Experimentally, BP (F-43m) has a volume of 11.68 Å³/atom (diffraction). When c-BP is calculated with GGA-PBE, the atomic volume is 11.8 Å³ per atom. When SiGe (Pmma) is calculated with rSCAN, the minimum optical phonon frequency ω_min at the Γ point (imaginary modes negative) is 108.7 cm-1. When defect chalcopyrite HgGa2S4 (I-4) (+2% uniaxial strain along [001], other dimensions held) is calculated with PBE+D3(BJ), the conduction-band effective mass is 0.20 m_e. We ran GFN1-xTB (tight binding) on Ag2ClBr (R-3m) and found that its Voigt–Reuss–Hill shear modulus is 9.05 GPa, its Young's modulus E in the Hill approximation is 25.80 GPa, its elastic modulus C11 is 72.95 GPa, its elastic modulus C12 is 50.76 GPa and its elastic modulus C13 is 54.23 GPa. When YIn2GaN4 (Pmm2) is calculated with LDA (remark: doubtful), the density of states N(E) averaged over approximately EF ± 0.2 eV is 0.085 states/eV per atom. When HfZr2NbO8 (C222) is calculated with GGA-PBEsol (remark: doubtful), the density of states N(E) averaged over approximately EF ± 0.4 eV is 0.329 states/eV per atom. We ran GGA-PBEsol on Ta5TiC3Si3 (Cm) and found that its atomic volume is 13.6 Å³ per atom. Experimentally, SiO2 (P41212) at ambient pressure has a highest zone-centre phonon of 1196 cm⁻¹ (powder, infrared spectroscopy). We ran GGA-PBEsol on SiO2 (P41212) (at 4 GPa) (remark: without LO-TO splitting) and found that its highest Γ-point phonon frequency is 1139 cm-1.